With N12, we obtain for CoAlSi [F-43m, cubic] an elastic constant C44 of 57.84 GPa, a Poisson's ratio (Hill average) of 0.344, a longitudinal speed of sound in a polycrystal of 7.108 km/s, a transverse speed of sound in a polycrystal of 3.464 km/s and an elastic Debye temperature of 489.7 K.

With GGA-PBEsol, we obtain for Ta<sub>2</sub>Ni<sub>3</sub>Ir [R-3m, rhombohedral] an elastic constant C44 of 127.2 GPa, a Poisson's ratio (Hill average) of 0.299, a longitudinal speed of sound in a polycrystal of 5.363 km/s, a transverse speed of sound in a polycrystal of 2.869 km/s and an elastic Debye temperature of 403.0 K.

Calculations on Cs2TiI2Br4 [I4/mmm] with PET-OMAD-S+D3(BJ) (machine-learned potential) yield an elastic constant C44 of 15.02 GPa, a highest zone-centre vibration of the computed cell of 255.9 cm⁻¹, a Poisson's ratio (Hill average) of 0.261, a longitudinal speed of sound in a polycrystal of 2.447 km/s, a transverse speed of sound in a polycrystal of 1.392 km/s and an elastic Debye temperature of 144.2 K.

With LDA, we obtain for VMo [Pm-3m, cubic] an elastic constant C44 of 56.86 GPa, a Poisson's ratio (Hill average) of 0.356, a longitudinal speed of sound in a polycrystal of 6.415 km/s, a transverse speed of sound in a polycrystal of 3.030 km/s and an elastic Debye temperature of 424.1 K.

Calculations on Li<sub>2</sub>TeF<sub>6</sub> [P-31m, trigonal] with SevenNet-l3i5+D3(BJ) (machine-learned potential) yield an elastic constant C44 of 41.04 GPa, a Poisson's ratio (Hill average) of 0.283, a longitudinal speed of sound in a polycrystal of 4.767 km/s, a transverse speed of sound in a polycrystal of 2.624 km/s and an elastic Debye temperature of 383.4 K.

Calculations on CuZn<sub>5</sub> [R32, rhombohedral] with SevenNet-l3i5 (machine-learned potential) (remark: doubtful: it relaxed to a cell whose proportions differ from the given one's by over 8%) yield an elastic constant C44 of 15.69 GPa, a Poisson's ratio (Hill average) of 0.407, a longitudinal speed of sound in a polycrystal of 3.681 km/s, a transverse speed of sound in a polycrystal of 1.459 km/s and an elastic Debye temperature of 203.0 K.

With PET-OMat-S (machine-learned potential), we obtain for Ni3Zn3Si [R-3m] an elastic constant C44 of 43.53 GPa, a Poisson's ratio (Hill average) of 0.357, a longitudinal speed of sound in a polycrystal of 5.173 km/s, a transverse speed of sound in a polycrystal of 2.437 km/s and an elastic Debye temperature of 347.1 K.

With PET-MAD-S 1.6+D3(BJ) (machine-learned potential), we obtain for MgZn2S2Te [P3m1] an elastic constant C44 of 22.27 GPa, a Poisson's ratio (Hill average) of 0.315, a longitudinal speed of sound in a polycrystal of 4.748 km/s, a transverse speed of sound in a polycrystal of 2.469 km/s and an elastic Debye temperature of 288.8 K.

With PET-MAD-S 1.6 (machine-learned potential), we obtain for HfPd<sub>2</sub>Al [P6<sub>3</sub>/mmc, hexagonal] an elastic constant C44 of 49.94 GPa, a Poisson's ratio (Hill average) of 0.328, a longitudinal speed of sound in a polycrystal of 4.823 km/s, a transverse speed of sound in a polycrystal of 2.440 km/s and an elastic Debye temperature of 318.3 K. In the lab, HfPd2Al (Fm-3m) shows a Debye temperature of 182 K (polycrystal, calorimetric, T³ term of the low-temperature heat capacity).

With N12, we obtain for MgTi2Mo [P4/mmm] an elastic constant C44 of -13.88 GPa.

With GGA-PBEsol, we obtain for Ti<sub>2</sub>Os<sub>3</sub>P<sub>2</sub> [R3m, rhombohedral] an elastic constant C44 of 65.51 GPa, a Poisson's ratio (Hill average) of 0.369, a longitudinal speed of sound in a polycrystal of 5.294 km/s, a transverse speed of sound in a polycrystal of 2.411 km/s and an elastic Debye temperature of 333.4 K.

Calculations on CsBaGaCl<sub>6</sub> [P312, trigonal] with MACE-MPA-0+D3(BJ) (machine-learned potential) yield an elastic constant C44 of 6.79 GPa, a Poisson's ratio (Hill average) of 0.350, a longitudinal speed of sound in a polycrystal of 2.616 km/s, a transverse speed of sound in a polycrystal of 1.256 km/s and an elastic Debye temperature of 126.4 K.

Calculations on K<sub>4</sub>ZnSb<sub>2</sub> [R-3m, rhombohedral] with PET-OMAD-S (machine-learned potential) yield an elastic constant C44 of 0.91 GPa, a Poisson's ratio (Hill average) of 0.389, a longitudinal speed of sound in a polycrystal of 2.493 km/s, a transverse speed of sound in a polycrystal of 1.062 km/s and an elastic Debye temperature of 103.3 K.

Calculations on AgZrSe<sub>2</sub> [P-3m1, trigonal] with PET-MAD-S 1.6 (machine-learned potential) yield an elastic constant C44 of 20.43 GPa, a Poisson's ratio (Hill average) of 0.368, a longitudinal speed of sound in a polycrystal of 3.889 km/s, a transverse speed of sound in a polycrystal of 1.777 km/s and an elastic Debye temperature of 214.2 K.

With PET-OMat-S (machine-learned potential), we obtain for ScNb<sub>2</sub>B<sub>6</sub> [P6/mmm, hexagonal] an elastic constant C44 of 240.2 GPa, a Poisson's ratio (Hill average) of 0.144, a longitudinal speed of sound in a polycrystal of 9.611 km/s, a transverse speed of sound in a polycrystal of 6.200 km/s and an elastic Debye temperature of 958.6 K.

Calculations on Ca<sub>2</sub>SnSe<sub>3</sub> [P-3m1, trigonal] with MACE-MPA-0 (machine-learned potential) yield an elastic constant C44 of 35.92 GPa, a Poisson's ratio (Hill average) of 0.253, a longitudinal speed of sound in a polycrystal of 4.399 km/s, a transverse speed of sound in a polycrystal of 2.530 km/s and an elastic Debye temperature of 277.5 K.

Calculations on CaMg<sub>2</sub>BiAs [P3m1, trigonal] with PET-OMAD-S (machine-learned potential) yield an elastic constant C44 of 31.70 GPa, a Poisson's ratio (Hill average) of 0.238, a longitudinal speed of sound in a polycrystal of 4.041 km/s, a transverse speed of sound in a polycrystal of 2.370 km/s and an elastic Debye temperature of 263.7 K.

Calculations on VWCr2 [Fm-3m] with GGA-PBEsol yield an elastic constant C44 of 89.45 GPa, a Poisson's ratio (Hill average) of 0.315, a longitudinal speed of sound in a polycrystal of 6.212 km/s, a transverse speed of sound in a polycrystal of 3.228 km/s and an elastic Debye temperature of 460.7 K.

Calculations on MgWRu<sub>2</sub> [P4/mmm, tetragonal] with PET-OMat-S (machine-learned potential) yield an elastic constant C44 of 88.17 GPa, a Poisson's ratio (Hill average) of 0.258, a longitudinal speed of sound in a polycrystal of 5.179 km/s, a transverse speed of sound in a polycrystal of 2.960 km/s and an elastic Debye temperature of 395.3 K.

With PET-OMAD-S (machine-learned potential), we obtain for TiWGeSi<sub>3</sub> [P4mm, tetragonal] an elastic constant C44 of 150.5 GPa, a Poisson's ratio (Hill average) of 0.222, a longitudinal speed of sound in a polycrystal of 6.370 km/s, a transverse speed of sound in a polycrystal of 3.806 km/s and an elastic Debye temperature of 520.2 K.

Calculations on ScZnAsO [R-3m, rhombohedral] with GGA-PBEsol yield an elastic constant C44 of 57.30 GPa, a Poisson's ratio (Hill average) of 0.282, a longitudinal speed of sound in a polycrystal of 5.598 km/s, a transverse speed of sound in a polycrystal of 3.085 km/s and an elastic Debye temperature of 412.6 K.

With PET-OMAD-S (machine-learned potential), we obtain for Ti2SnN [R-3m] an elastic constant C44 of 26.51 GPa, a Poisson's ratio (Hill average) of 0.370, a longitudinal speed of sound in a polycrystal of 5.339 km/s, a transverse speed of sound in a polycrystal of 2.427 km/s and an elastic Debye temperature of 336.9 K.

Calculations on CdHg<sub>2</sub>SeTe<sub>2</sub> [P3m1, trigonal] with GGA-PBEsol yield an elastic constant C44 of 11.88 GPa, a Poisson's ratio (Hill average) of 0.358, a longitudinal speed of sound in a polycrystal of 2.936 km/s, a transverse speed of sound in a polycrystal of 1.379 km/s and an elastic Debye temperature of 144.9 K.

Calculations on Ba<sub>4</sub>CaSe<sub>5</sub> [R-3m, rhombohedral] with MACE-MPA-0 (machine-learned potential) yield an elastic constant C44 of 28.51 GPa, a Poisson's ratio (Hill average) of 0.258, a longitudinal speed of sound in a polycrystal of 3.921 km/s, a transverse speed of sound in a polycrystal of 2.241 km/s and an elastic Debye temperature of 226.7 K.